How well do first-principles methods describe As2S2O9 (P21/c)?

Volume: calculated: r²SCAN+D3(BJ) 13.79 Å³/atom; MACE-MPA-0+D3(BJ) (machine-learned potential) 14.56 Å³/atom; r²SCAN+D3(BJ)+SOC 13.81 Å³/atom; r²SCAN 14.76 Å³/atom; HSE06+D3(BJ) 13.75 Å³/atom; rVV10 13.88 Å³/atom | expt.: 14.13 Å³/atom (diffraction)